SnBaO2S (space group P4/mmm, no. 123); PW91; DOS at E_F: 0.145 states/eV per atom
Ni5Ga3Sn2 (space group Cmcm); DFT-PBE; calculated gap between occupied and unoccupied bands at the sampled k-points (may overestimate the band gap, reported as 0 below 0.1 eV): 0.00 eV
Sn2Pb5Si (space group R3m); SCAN; V/N: 36.7 Å³ per atom
NaI (space group P63/mmc); PBE+D3(BJ); V/N: 39.7 Å³ per atom [observed: NaI (Fm-3m): volume = 33.90 Å³/atom (diffraction)]
AlBN2 (space group R3m, no. 160); DFT-r2SCAN; effective mass of electrons: 0.42 m_e
ZnHgCdTe3 (space group P3m1, no. 156); DFT-PBEsol; compression modulus: 44 GPa
Li2Ba2Mg2O5 (space group P-3m1); DFT-PBE (remark: doubtful); directional harmonic mean hole mass ⟨1/m_h*⟩⁻¹: 1.022 m_e
ZrSi2O6 (space group C222), -1% uniaxial strain along [010]; DFT-PBEsol; a-axis lattice constant: 5.194 Å; cell parameter along the b axis: 9.820 Å; lattice parameter c: 6.046 Å; density: 2.621 g/cm³; nearest-neighbor distance averaged over all atoms: 1.659 Å; minimum distance from Zr to its nearest neighbors: 1.946 Å
ordered Zn0.5Hg0.5Se0.5Te0.5 (space group R3m, no. 160); Stillinger-Weber (force field); G_VRH: 19.12 GPa; Hill-averaged Young's modulus: 51.44 GPa; elastic tensor component C11: 77.14 GPa; elastic tensor component C12: 41.48 GPa; elastic tensor component C13: 42.45 GPa; elastic tensor component C33: 94.35 GPa
ordered Al0.5In0.5N (space group P4/mmm, no. 123); WC; V/N: 10.8 Å³ per atom
PtCu2Al (space group C2/m), +2% uniaxial strain along [100]; DFT-PBE; longest Al–neighbour distance in the first coordination sphere: 2.914 Å; mean lateral strain ε_lat: -0.743 %
Ti2SrGeO6 (space group P4/mmm, no. 123); PET-OMat-S (machine-learned potential); V/N: 12.0 Å³ per atom